Calculated properties

According to DFT (PBEsol), V$_{3}$GaN (Cmcm) has an E$_{f}$ of -0.79 eV atom⁻¹.
At the DFT (PBEsol) level, zinc hexafluorotitanate (R$\bar{3}$) shows a static dielectric constant of 9.0.
At the DFT-LDA level, NiAgTe (F$\bar{4}$3m) shows an E$_{f}$ of -0.05 eV atom⁻¹.
According to optB86b-vdW, FeNi$_{2}$S$_{4}$ (C2/m) (keeping the FeNi$_{2}$Se$_{4}$ lattice) has a magnetic moment per atom of 0.29 μ_B/atom.
At the vdW-DF level, La2RuPd (Fm-3m) (remark: doubtful: it includes the strain energy of another functional's geometry) shows an E$_{f}$ of -0.51 eV atom⁻¹.
According to HSE06+D3(BJ), CdI2-type silicon disulfide has a mean atomic volume of 17.1 Å³/atom. In the lab, SiS2 (I-42d) shows a volume of 21.34 Å³/atom (diffraction).
At the r2SCAN+D4 level, CsLiTeCl$_{6}$ (P312) shows a mean atomic volume of 32.9 Å³/atom.
According to PET-OMat-S (machine-learned potential), Ga2 S1 Se1 Te1 (Cc) (remark: doubtful: the cell and its end members may not have kept one structure) has a ΔH$_{mix}$ relative to Ga$_{2}$S$_{2}$Se (I41md) and Ga$_{2}$Te$_{2}$Se (I41md) of -1.645 meV/atom.
According to DFT-LDA, MgCd$_{3}$S$_{2}$Se$_{2}$ (Fmm2) has a mean atomic volume of 25.5 Å³/atom.
At the DFT (PBEsol) level, B19 MoIr shows an E$_{f}$ of -0.34 eV atom⁻¹.
According to DFT (PBEsol), AuPd$_{2}$Sn (P3m1) has an average DOS within approximately ±0.2 eV of the Fermi level of 0.490 states/eV per atom, an average v$_{F}$ of 5.247 10⁵ m/s, a Hill-averaged shear modulus G$_{H}$ of 15.27 GPa, an aggregate Young's modulus Y (VRH) of 44.06 GPa, an elastic constant C$_{11}$ of 129.9 GPa and an elastic constant C$_{12}$ of 113.2 GPa.
According to r2SCAN meta-GGA, Ba3PbSbSe2Br (Immm) has an E$_{f}$ of -1.70 eV atom⁻¹.
According to DFT (PBEsol), SrMgIn2 (Fm-3m) has a polycrystalline longitudinal elastic wave velocity v$_{l}$ of 3.241 km s⁻¹, a S-wave velocity of the polycrystalline material of 1.642 km s⁻¹ and a Debye temperature from elastic constants of 183.4 K.
According to r2SCAN meta-GGA, ordered Ta$_{0.5}$Nb$_{0.5}$ (P2$_{1}$/m) has an E$_{f}$ of 0.00 eV atom⁻¹.
According to HSE06 hybrid DFT, InGa$_{4}$Sb$_{3}$As$_{2}$ (R3m) has a calculated E$_{gap}$ of 0.00 eV.
At the r2SCAN meta-GGA level, Ni$_{2}$PdSn (Cmcm) shows a λ$_{ep}$ of 0.208 and an electronic mean free path ℓ at 300 K of 11.88 nm.
According to PET-OMAD-S (machine-learned potential), In3GaAl2P6 (Pmm2) has an E$_{f}$ of -0.34 eV atom⁻¹.
According to HISS, Ge6SiC (R3m) (-0.5% uniaxial strain along [0001]) has an average DOS within approximately ±0.2 eV of the Fermi level of 0.038 states/eV per atom, a strain energy per atom of 0.305 meV/atom and a σ$_{uniaxial}$ (tensile > 0) of -1.054 GPa.
At the r2SCAN meta-GGA level, Ba$_{2}$BiNbO$_{6}$ (R$\bar{3}$) (+2% biaxial strain in (0001), no Poisson relaxation) shows a lowest ω$_{opt}$(Γ) (< 0 if imaginary) of -109.4 cm^-1, a relative permittivity ε$_{r}$ (electronic contribution, averaged over directions) of 5.488, a zero-frequency electronic refractive index (directional average) of 2.343 and a linear birefringence (e-ray index minus o-ray index) of -0.027.
According to DFT-LDA, RbCaSbCl6 (P312) (remark: doubtful: it relaxed to a cell whose proportions differ from the given one's by over 8%) has a mean atomic volume of 29.8 Å³/atom.
At the DFT (PBEsol) level, CuHf$_{3}$N$_{4}$ (Pm$\bar{3}$m) shows an average DOS within approximately ±0.2 eV of the Fermi level of 0.286 states/eV per atom, a Hill-averaged shear modulus G$_{H}$ of 154.0 GPa, an aggregate Young's modulus Y (VRH) of 388.0 GPa, an elastic constant C$_{11}$ of 539.0 GPa, an elastic constant C$_{12}$ of 134.0 GPa and an elastic constant C$_{44}$ of 128.1 GPa.
At the HSE06+BSE level, ordered Sr$_{0.5}$Ca$_{0.5}$S (R$\bar{3}$m) shows an index of refraction at 589 nm (excitons included) of 2.385.
According to r2SCAN meta-GGA, Bi$_{2}$SO$_{6}$ (Ccce) has an E$_{f}$ of -1.44 eV atom⁻¹.
According to AM05, PdCuZn2 (P4/mmm) has an average DOS within approximately ±0.2 eV of the Fermi level of 0.322 states/eV per atom and an average v$_{F}$ of 8.615 10⁵ m/s.